RhCo3 (space group Pm-3m) by r²SCAN -> computed energy gap 0.00 eV
NdFe12B6 (space group R-3m) by GGA-PBE -> heat of formation -0.28 eV per atom
Sn2S3Se (space group P3m1) by PBEsol+D3 -> computed smallest direct gap 1.004 eV
Mg4ZnO5 (space group I4/m), +2% biaxial strain in the (001) plane by GGA-PBEsol (remark: doubtful) -> hole effective mass m_h* harmonically averaged over directions 2.362 m_e
ReSeS, sheet by GGA-PBE -> near-Fermi-level density of states (DOS, window half-width ≈ 0.2 eV) 0.749 states/eV per atom
LiNbO3-type magnesium metasilicate, [0001] axis strained uniaxially by +1.5% by HSE06@PBE -> computed smallest direct gap 6.847 eV; vs expt.: unstrained MgSiO3 (enstatite, Pbca): band gap = 8.8 eV (300 K, normal-incidence specular reflectance)
ScV2N2I (space group P-6m2) by GGA-PBE -> near-Fermi-level density of states (DOS, window half-width ≈ 0.2 eV) 0.766 states/eV per atom, DOS spin polarization near E_F -2.26 %, highest spin magnetic moment among all atomic sites 0.362 μ_B
YRe2SiC (space group Cmcm) by GGA-PBEsol -> lattice parameter along the a axis 3.918 Å, lattice parameter b 10.84 Å, lattice parameter c 7.220 Å, mass per unit volume 10.86 g/cc, ⟨d_NN⟩ 2.196 Å
InGaAsSb (space group P3m1), +0.8% biaxial strain in the (10-10) plane by RPBE -> near-Fermi-level density of states (DOS, window half-width ≈ 0.2 eV) 0.087 states/eV per atom
ScInN2 (space group P4/mmm) by LDA -> G_Hill 126.7 GPa, Hill-averaged Young's modulus 314.5 GPa, elastic constant C11 400.1 GPa, elastic constant C12 92.15 GPa, elastic constant C13 130.0 GPa
Ag2Cu3InSn2 (space group Pm), [010] axis strained uniaxially by -1% by MACE-MPA-0 (machine-learned potential) -> volume per atom 18.7 Å³ per atom
TaWCo3Cu (space group R3m), -0.5% biaxial strain in the (0001) plane by LDA -> near-Fermi-level density of states (DOS, window half-width ≈ 0.2 eV) 1.324 states/eV per atom, total energy per atom referenced to zero strain 1.023 meV per atom, average in-plane stress (tensile positive) -2.681 GPa
SnGeSi2O8 (space group Pm) by rigid-ion Morse (force field) -> volume per atom 9.5 Å³ per atom
In2GaAlN4 (space group P3m1), P3m1 site ordering, fraction of unlike pairs = 40% by PET-OMAD-S (machine-learned potential) -> energy relative to the P3m1 ordering with 20% unlike pairs -3.154 meV per atom
TaP (space group I41md), +2.25% shear strain between [100] and [001] by GGA-PBE -> min. optical phonon freq. at Γ (imag. as negative) 139.2 1/cm
zinc-blende indium arsenide (space group F-43m), biaxially strained by -3% in the (001) plane by revPBE+D3(BJ) -> volume per atom 27.6 Å³ per atom; vs expt.: unstrained InAs (F-43m): volume = 27.79 Å³/atom (diffraction)
Mn3SSe2 (space group C2/m), +4.5% biaxial strain in the (010) plane by GGA-PBE -> highest spin magnetic moment among all atomic sites 4.158 μ_B
GeTi3O8 (space group Immm) by HSE06 -> computed energy gap 3.05 eV
MoZrN2 (space group P4/mmm) by PET-OMat-S (machine-learned potential) -> volume per atom 11.1 Å³ per atom
ZrTiCo2Bi2 (space group P-4m2) by BLYP (remark: doubtful) -> mean electronic dielectric constant ε_∞ 23.56, directionally averaged long-wavelength refractive index 4.854
CoBC (space group P-6m2) by GGA-PBE -> volume per atom 7.8 Å³ per atom
L12 MnPt3 by SevenNet-0 (machine-learned potential) -> K_0 222 GPa
In3GaTeSe3 (space group Pm), biaxially strained by -0.75% in the (001) plane by PET-MAD-S 1.6+D3(BJ) (machine-learned potential) -> total energy per atom referenced to zero strain 0.850 meV per atom, average in-plane stress (tensile positive) -0.627 GPa
2H-tungsten diselenide, biaxially strained by +2% in the (0001) plane by GFN1-xTB (tight binding) (remark: without LO-TO splitting) -> highest phonon wavenumber at q = 0 (without LO–TO splitting) 303 1/cm; vs expt.: unstrained WSe2 (P63/mmc): highest zone-centre phonon = 310 cm⁻¹ (resonant Raman scattering)
BaAg2Se2 (space group I4/mmm) by SevenNet-0 (machine-learned potential) -> min. optical phonon freq. at Γ (imag. as negative) 41.63 1/cm
KLaSn2O6 (space group P4/mmm) by MACE-MPA-0 (machine-learned potential) -> volume per atom 13.8 Å³ per atom
WP (space group P63mc) by GGA-PBEsol -> mass per unit volume 11.27 g/cc, ⟨d_NN⟩ 2.389 Å, lattice parameter along the a axis 2.994 Å, lattice parameter c 8.150 Å, shortest W–X distance (X any atom) 2.389 Å; vs expt.: WP (MnP type, Pnma): density = 12.06 g/cm³ (direct density measurement)
SrCaTiSnO6 (space group I-4), biaxially strained by -1% in the (100) plane by rigid-ion Morse (force field) -> volume per atom 12.2 Å³ per atom
Li2TaNbSe6 (space group R3) by RPBE -> computed energy gap 0.64 eV
Na2Si2O5 (sodium disilicate) (space group I4_1/a) by PBE+D3(BJ) (remark: doubtful: it includes the strain energy of another functional's geometry) -> heat of formation -2.53 eV per atom; vs expt.: Na2Si2O5 (phase not stated): formation enthalpy = -2398 kJ/mol (298 K)
TaCuAl2 (space group I4/mmm) by GGA-PBE -> near-Fermi-level density of states (DOS, window half-width ≈ 0.2 eV) 1.120 states/eV per atom, avg. Fermi velocity v_F 2.748 10⁵ m/s
Li4AsH (space group I4_1/a), [001] axis strained uniaxially by -1.5% by GGA-PBEsol (remark: without LO-TO splitting) -> highest phonon wavenumber at q = 0 (without LO–TO splitting) 936 1/cm